At the PET-MAD-S 1.6 (machine-learned potential) level, SrAgSb in P-6m2 shows a volume of 28.8 Å³/atom. Measurements on SrAgSb (P63/mmc) find a volume of 27.93 Å³/atom (diffraction).
At the HSEsol level, SnNiAuAg in P3m1 (at 10 GPa) (remark: doubtful) shows a mean Fermi velocity of 5.713 10⁵ m/s.
At the PBEsol level, MnNi5Ga6 in Immm (-1% biaxial strain in the (001) plane) (remark: not the ground state) shows a density of states within about 0.4 eV of the Fermi level of 0.540 states/eV per atom, a spin polarisation near the Fermi level of -1.26 %, a largest spin moment on one atom of 1.574 μB, an energy relative to the unstrained cell of 1.990 meV/atom and a mean in-plane stress, positive in tension of -2.687 GPa.
At the TM level, Ag2Se3 in Immm (remark: doubtful: it includes the strain energy of another functional's geometry) shows a formation energy of 0.16 eV/atom.
At the HSE06 level, Al2NbZr3C2 in P3m1 shows a density of states within about 0.2 eV of the Fermi level of 0.252 states/eV per atom, a shear modulus (Hill average) of 109.2 GPa, a Young's modulus (Hill average) of 262.9 GPa, an elastic constant C11 of 299.4 GPa, an elastic constant C12 of 67.89 GPa and an elastic constant C13 of 85.59 GPa.
At the PBEsol+SOC level, AlRh3Gd2 in R-3m shows a magnetic moment of 2.33 μB/atom.
According to r2SCAN, Ba4SiGe3 in Cm has a volume of 32.7 Å³/atom.
According to r2SCAN, Bi4AuPd2 in R-3m (at 1 GPa) has a density of states within about 0.2 eV of the Fermi level of 0.367 states/eV per atom.
At the LDA level, C6H22Br4N2Sn in P-1 (at 2 GPa) shows an electron effective mass of 0.99 m_e.
At the HSE06 level, CuMnYSb2 in I-4m2 (remark: not the ground state) shows a calculated band gap of 0.00 eV.
According to HSEsol, Sn2AuPdAg2 in P4/nmm has a calculated band gap of 0.00 eV.
According to rVV10, C10H6Cl2CuI4N2 in P-1 has a magnetic moment of 0.04 μB/atom.
At the PBEsol level, marcasite iron disulfide (uniaxially strained by +2.4% along [010]) shows an energy relative to the unstrained cell of 9.702 meV/atom and a uniaxial stress, positive in tension of 9.622 GPa.
At the LAK level, dicalcium plumbide in Pnma (remark: doubtful: it includes the strain energy of another functional's geometry) shows a formation energy of -0.57 eV/atom. Experimentally, it has a formation enthalpy of -215.6 kJ/mol.
At the SCAN level, SnCdPb2Se4 in R3m shows a calculated band gap of 0.51 eV.
At the r2SCAN level, Ni7Zr in P-6m2 (keeping the TaNi7 lattice) shows a magnetic moment of 0.24 μB/atom.
According to r2SCAN-L, Al4Ni2PtIr in I4mm has a density of states within about 0.2 eV of the Fermi level of 0.455 states/eV per atom.
According to HSE06, CsLaSeTe in R3m has a calculated smallest direct gap of 2.893 eV.
According to LDA, an isolated sheet of Ge2SeTe (isotropic in-plane strain of -0.75%) has an energy relative to the unstrained cell of 1.074 meV/atom and a mean in-plane stress, positive in tension of -0.531 N/m.
According to rVV10, C4H8N2S2 in C2/c (at 4 GPa) has an electron effective mass of 1.19 m_e.
At the PBEsol level, Al2PdIr2FeTi2 in P-4m2 shows a calculated band gap of 0.00 eV.
At the PET-OMat-S (machine-learned potential) level, Pt4VSi5 in P3m1 ((0001) plane strained biaxially by +0.8%) shows an energy relative to the unstrained cell of 1.669 meV/atom and a mean in-plane stress, positive in tension of 2.011 GPa.
At the r2SCAN0 level, Sn3Br2I4 in P-3m1 (at 6 GPa) shows a calculated smallest direct gap of 2.454 eV.
At the vdW-DF3-opt2 level, W3MoO12 in I4mm (-1.2% uniaxial strain along [100]) shows a calculated band gap of 0.38 eV.
According to PBEsol, Pt4V3Ta in Pmm2 has a calculated band gap of 0.00 eV.
According to MACE-MPA-0 (machine-learned potential), TiNb3O8 in Pmmm has a lowest optical phonon at the zone centre (negative if imaginary) of -89.30 cm⁻¹.
At the PBEsol level, ilmenite-type ZnTiO3 in R-3 (-0.5% uniaxial strain along [0001]) shows a volume of 10.2 Å³/atom.
At the AM05 level, La3CaTe4 in Cmmm (remark: doubtful: it includes the strain energy of another functional's geometry) shows a formation energy of -1.57 eV/atom.
At the HSE06 level, Ga2CdZnCu2S6 in P1 ((001) plane strained biaxially by +2.4%) shows a volume of 20.8 Å³/atom.
According to AM05+U, MgCd5S3Te3 in Cm has a hole mass (harmonic mean over directions) of 0.273 m_e.
At the r2SCAN+SOC level, Co2WNb2Ti in I4mm shows a density of states within about 0.4 eV of the Fermi level of 1.042 states/eV per atom.
At the WC level, NbIn2SbO8 in P2 (remark: doubtful: it includes the strain energy of another functional's geometry) shows a formation energy of -1.86 eV/atom.